First-principles data

In experiments on GaLaO3 (R-3c), the volume is 11.91 Å³/atom (diffraction). According to DFT-PBE, rhombohedral GaLaO<sub>3</sub> (No. 167) has a volume per atom of 12.2 Å³ per atom.